Computed values

GaAsO$_4$(110) [#20], 5.0 Å thick; optPBE-vdW; ionization potential: 8.6 eV
B2 ScZn [Pm-3m], (110) surface, 9.3 Å film; r2SCAN+D3(BJ)-ATM; surface formation energy: 1.7 J/m2
LiCrGe2O6 [C2/c], (001) surface, 5.1 Å film; HISS; electron affinity (EA): 3.9 eV
Ru$_2$Ti$_3$(110) [#123], 6.5 Å thick; vdW-DF-cx; WF: 4.1 eV
Cu [#166]; LDA; calculated energy gap: 0.0 eV; vs experimental value: Cu (Fm-3m): band gap = 0 eV (a metal, no gap)
t-HfO$_2$, vanadium incorporated on the Hf sublattice, x_V = 12.5%; vdW-DF-cx; net spin magnetization integrated over the cell: 1 μB; largest local spin magnetic moment μ$_{spin}$: 0.935 μB
CrCaNaH$_6$ [#216]; HSE06; calculated widest gap in the density of states around E$_F$: 4.093 eV; calculated highest occupied to lowest unoccupied eigenvalue gap: 4.093 eV; largest local spin magnetic moment μ$_{spin}$: 2.251 μB
Al$_5$Ni(110) [#123], 7.9 Å thick; HSE06 (remark: doubtful); density of electronic states g(E) within roughly 0.2 eV on either side of the Fermi level: 0.361 states/eV per atom